SnSe (Imm2)
functional: r²SCAN+rVV10
average volume per atom: 27.0 A^3/atom
experimental value: SnSe (Fm-3m): volume = 27.27 Å³/atom (diffraction)